DFT results

Task: estimate the HSE06, of the electrons alone, at long wavelengths result for BeCO3 in Ama2.
Answer: refraction index 1.526 and n_max − n_min 0.104

Task: estimate the HSE06, of the electrons alone, at long wavelengths result for sodium ethanedioate (Na2C2O4) in No. 2.
Answer: refraction index 1.472 and n_max − n_min 0.197
Experiment gives Na2C2O4 (P21/c) a refractive index of 1.524 (at 589 nm, middle principal value).

Task: estimate the r²SCAN, of the electrons alone, at long wavelengths result for BeP2O4F4 in No. 98.
Answer: refraction index 1.213 and n_max − n_min 0.027

Q: What does r²SCAN, of the electrons alone, at long wavelengths give for NaCaBi in No. 216?
A: The refraction index is 2.628 and the n_max − n_min is 0.000.

Q: What does r²SCAN, of the electrons alone, at long wavelengths give for Ra2LuNbO6 in Fm-3m?
A: The refraction index is 2.141 and the n_max − n_min is 0.000.

Task: estimate the r²SCAN, of the electrons alone result for BaAc2Si2O8 in No. 166.
Answer: refraction index 1.910 and n_max − n_min 0.020

Task: estimate the r²SCAN, of the electrons alone result for beryllium difluoride (BeF2) in No. 217.
Answer: refraction index 1.233 and n_max − n_min 0.000
In experiments on BeF2 (phase not stated), the refractive index is 1.33 (at 590 nm).

Q: What does r²SCAN, of the electrons alone give for CsHg4Cl5 in No. 8?
A: The refraction index is 1.969 and the n_max − n_min is 0.466.

Q: What does PBEsol+U, of the electrons alone, at long wavelengths give for iron dichloride (FeCl2) in No. 12 (remark: relaxed again into space group R-3m)?
A: The refraction index is 1.847 and the n_max − n_min is 0.295.
In experiments on FeCl2 (lawrencite, R-3m), the refractive index is 1.567 (at 589 nm).

Task: estimate the r²SCAN, of the electrons alone, at long wavelengths result for La4O4Te3I4 in P2.
Answer: refraction index 2.261 and n_max − n_min 0.451

Task: estimate the r²SCAN, of the electrons alone, at long wavelengths result for Ag2GeS3 in No. 36.
Answer: refraction index 2.680 and n_max − n_min 0.146

Q: What does PBEsol+U, of the electrons alone, at long wavelengths give for Li5V3O8 in No. 15?
A: The refraction index is 2.538 and the n_max − n_min is 0.476.

Task: estimate the r²SCAN, of the electrons alone, at long wavelengths result for Pb(BF4)2 in P-3m1.
Answer: refraction index 1.455 and n_max − n_min 0.065

Q: What does r²SCAN, of the electrons alone give for (H3O)Cl·H2O in No. 6?
A: The refraction index is 1.518 and the n_max − n_min is 0.133.